| compound | symmetry | case | method | remark | result | expt. |
|---|---|---|---|---|---|---|
| hexagonal iron germanide | P6/mmm | +3% biaxial strain in the (10-10) plane | PBEsol | without LO-TO splitting | highest-frequency Γ mode without LO–TO splitting 326 cm⁻¹ | unstrained FeGe (cubic B20, P213): highest zone-centre phonon 290 cm⁻¹ (single crystal, far-infrared reflectivity) |
| Y2ScInN4 | P4/mmm | +1.5% biaxial strain in the (001) plane | PBEsol | - | cell volume per atom 13.5 Å³/atom | - |
| strontium calcium cadmium telluride SrCa4CdTe6 | C2/m | - | AM05 | doubtful: it includes the strain energy of another functional's geometry | ΔE_f -1.37 eV per atom | - |
| calcium iodide (CaI2) | R-3m | - | rev-vdW-DF2 | doubtful: two programs disagree under rev-vdW-DF2 | mean κ_lat (T = 300 K) 2.154 W m-1 K-1; lattice thermal conductivity perpendicular to the c axis at 300 K 2.862 W m-1 K-1; phonon thermal conductivity along the c-axis at 300 K 0.737 W m-1 K-1; average κ_L at 300 K (isotopically pure) 2.161 W m-1 K-1 | - |
| gallium niobium fluoride GaNbF6 | Fm-3m | - | HSE06 | - | cell volume per atom 23.6 Å³/atom | - |
| Br2H4MgO2 | C2/m | - | LDA | doubtful: it includes the strain energy of another functional's geometry | ΔE_f -1.51 eV per atom | - |
| CaReF6 | R-3 | - | PBEsol | - | a-axis lattice constant 5.878 angstrom; unit-cell parameter c 14.52 angstrom; D_calc 3.903 g/cc; average nearest-neighbour interatomic distance 1.989 angstrom; shortest Re–neighbor distance in the first coordination shell 1.953 angstrom; longest Re bond length in the first coordination shell 1.953 angstrom | - |
| GaInPSb | P21/m | - | r2SCAN | - | ΔE_f -0.02 eV per atom | - |